Simulation summary

## CsCl-type NiTi
PBE results
volume: 13.6 Å³ per atom
lab value: NiTi (P21/m): volume = 13.73 Å³/atom (diffraction)

## AlN (Fm-3m)
revTPSS results
volume: 8.3 Å³ per atom
lab value: AlN (P63mc): volume = 10.43 Å³/atom (diffraction)

## ReO3-type O3W
PET-OMat-S (machine-learned potential) results
volume: 14.3 Å³ per atom
lab value: O3W (P21/c): volume = 13.22 Å³/atom (diffraction)

## trigonal InY2AlN4 (indium yttrium aluminum nitride) (P3m1), (0001) plane strained biaxially by +1%
CHGNet 0.3.0 (machine-learned potential) results
volume: 16.1 Å³ per atom

## tetragonal InLiO (indium lithium oxide) (P4/mmm), (001) plane strained biaxially by +1.5%
r2SCAN results
volume: 13.6 Å³ per atom

## orthorhombic MgAgCu intermetallic (Imma)
PET-MAD-S 1.6 (machine-learned potential) results
volume: 16.5 Å³ per atom

## monoclinic GaInSTe (Pm), (001) plane strained biaxially by +0.8%
MACE-MPA-0 (machine-learned potential) results
volume: 31.3 Å³ per atom

## rhombohedral TaRu3 intermetallic (R-3m)
PBE results
volume: 14.8 Å³ per atom

## trigonal TaWC2 (tantalum tungsten carbide) (P-3m1)
SevenNet-l3i5 (machine-learned potential) results
volume: 11.4 Å³ per atom

## monoclinic MnFe3 intermetallic (C2/m), +1.5% uniaxial strain parallel to [001]
PET-OMat-S (machine-learned potential) results
volume: 11.0 Å³ per atom

## orthorhombic TiTaSi4 (titanium tantalum silicide) (Amm2), +1% uniaxial strain parallel to [010]
MACE-MPA-0 (machine-learned potential) results
volume: 14.5 Å³ per atom

## monoclinic P4S5 (P2_1/m), -0.75% uniaxial strain parallel to [001]
r²SCAN+D3(BJ) results
volume: 22.7 Å³ per atom
lab value: unstrained P4S5 (P21/m): volume = 23.20 Å³/atom (diffraction)

## Au (Im-3m)
LAK results
volume: 19.4 Å³ per atom
lab value: Au (Fm-3m): volume = 16.96 Å³/atom (diffraction)

## rhombohedral ordered CdS0.5Te0.5 (R3m), +1% uniaxial strain parallel to [1-100]
Stillinger-Weber (force field) results
volume: 29.3 Å³ per atom

## cubic Na2LiCrF6 (sodium lithium chromium fluoride) (Fm-3m)
PBE+U results
volume: 12.1 Å³ per atom

## cubic CoFe intermetallic (Pm-3m)
PBEsol results
volume: 10.9 Å³ per atom
lab value: volume = 11.66 Å³/atom (diffraction)

## hexagonal Zr5AlSb3 (zirconium aluminum antimonide) (P6_3/mcm)
SevenNet-l3i5 (machine-learned potential) results
volume: 21.4 Å³ per atom

## hexagonal TaNb2N3 (tantalum niobium nitride) (P-6m2), (0001) plane strained biaxially by +1.5%
PET-OMat-S (machine-learned potential) results
volume: 11.3 Å³ per atom

## VSe (Cmcm), at 4 GPa
PBEsol results
volume: 16.0 Å³ per atom
lab value: VSe (P63/mmc) at ambient pressure: volume = 16.59 Å³/atom (diffraction)

## CdSnPBi (R3m)
PET-OMAD-S (machine-learned potential) results
volume: 30.6 Å³ per atom

## cubic TiAl3N4 (titanium aluminum nitride) (P-43m)
PET-MAD-S 1.6 (machine-learned potential) results
volume: 10.9 Å³ per atom

## orthorhombic ordered Ge0.875Si0.125 (Pmm2), (100) plane strained biaxially by -3%
PBEsol results
volume: 21.6 Å³ per atom

## tetragonal TaAs2 (tantalum arsenide) (I4/mmm)
LDA results
volume: 16.1 Å³ per atom

## Nb2O5 (Pmmn), -2% biaxial strain in the (010) plane
PET-OMat-S (machine-learned potential) results
volume: 14.4 Å³ per atom
lab value: unstrained Nb2O5 (C2/c): volume = 11.91 Å³/atom (diffraction)

## L12 In3Sc, -3.6% uniaxial strain parallel to [111]
PBEsol results
volume: 21.8 Å³ per atom
lab value: unstrained In3Sc (Pm-3m): volume = 22.18 Å³/atom (diffraction)

## cubic AgCuNiBi intermetallic (F-43m)
PBE results
volume: 17.3 Å³ per atom

## rhombohedral ordered Mg0.5Zn0.5O (R-3m), (0001) plane strained biaxially by -4.5%
MACE-MPA-0 (machine-learned potential) results
volume: 9.3 Å³ per atom

## tetragonal LuTaO4 (lutetium tantalum oxide) (P-4m2)
RPBE results
volume: 11.6 Å³ per atom
lab value: LuTaO4 (P2/c): volume = 11.92 Å³/atom (diffraction)

## orthorhombic O6Si2Zr (C222)
PBEsol results
volume: 17.1 Å³ per atom

## tetragonal Pb3SnRu2O9 (lead tin ruthenium oxide) (P4/mmm), (110) plane strained biaxially by +0.5%
PBEsol results
volume: 12.7 Å³ per atom

## WMoAl10 (P312), at 16 GPa
LDA results
volume: 13.5 Å³ per atom

## tetragonal KLaSn2O6 (potassium lanthanum tin oxide) (P4/mmm), (110) plane strained biaxially by -1%
PBE results
volume: 13.6 Å³ per atom